First-principles data

1. lithium nitrate (space group R32): GGA-PBEsol (remark: without LO-TO splitting) highest optical phonon frequency at Γ 1349 cm⁻¹; vs experimental value: LiNO3 (R-3c): highest zone-centre phonon = 1385 cm⁻¹ (single crystal, polarized Raman spectroscopy)